[r2SCAN] Li2YScSeS3 (Pm, monoclinic): calculated bandgap energy = 1.96 eV
[WC] CdP4 (P21/c, monoclinic), at the lattice parameters of MgP4 (remark: doubtful: the gap is so narrow that the bands may be crossed or inverted): calculated bandgap energy = 0.11 eV [measured: unstrained CdP4 (monoclinic, P21/c): band gap 1.15 eV (polycrystal, thermal gap from electrical measurements, resistivity and Hall constant)]
[LDA] Ag2Ga2SeSTe2 (C2, monoclinic): mixing energy relative to AgGaSeTe and AgGaSTe in the I212121 structure = -1.387 meV atom⁻¹
[BEEF-vdW] TaMoW8 (P-1, triclinic): volume per atom = 16.3 Å³ per atom
[PET-OMat-S (machine-learned potential)] half-Heusler TiPdGe, under biaxial strain of +0.75% in the (110) plane: volume per atom = 17.8 Å³ per atom [measured: unstrained TiPdGe (P-62m): volume 15.52 Å³/atom (293 K, diffraction)]
[LDA] ZrAl (Pnma): volume per atom = 18.6 Å³ per atom
[PBEsol] Y2Zn2Te (P-6m2) (remark: doubtful: two programs disagree under PBEsol): unscreened plasma frequency along c = 2.047 eV
[r2SCAN] CdY4Se7 (Cm, monoclinic): CBM effective mass = 0.64 m_0
[revTPSS] GeSi7 (I-42m, tetragonal), under biaxial strain of +2% in the (001) plane: volume per atom = 20.7 Å³ per atom
[r2SCAN] Sc4Zn3Mg (R-3m): volume per atom = 19.5 Å³ per atom
[HSE06] Nb2VMn3 (P4/mmm, tetragonal), under biaxial strain of +3% in the (110) plane (remark: without LO-TO splitting): maximum zone-center phonon frequency (no LO-TO splitting) = 339 1/cm
[HSE06] FeCd2Ag (P4/mmm), +1% biaxial strain in the (001) plane (remark: doubtful): energy difference ΔE with respect to the unstrained lattice = 0.899 meV atom⁻¹, mean in-plane normal stress in the tension-positive convention = 0.275 GPa
[HSE06] Ti3WAl2 (P-3m1, trigonal): incompressibility = 158 GPa
[r2SCAN] Ga3AlPBi3 (Pmm2, orthorhombic), at the lattice parameters of Ga3AlPSb3 (remark: without LO-TO splitting): maximum zone-center phonon frequency (no LO-TO splitting) = 394 1/cm
[r2SCAN] BaSbO3 (C2/m, monoclinic), at the lattice parameters of BaBiO3: lowest ω_opt(Γ) (< 0 if imaginary) = -67.55 1/cm
[PBEsol] TiIrPt (P63/mmc, hexagonal): ΔH_f = -0.77 eV/atom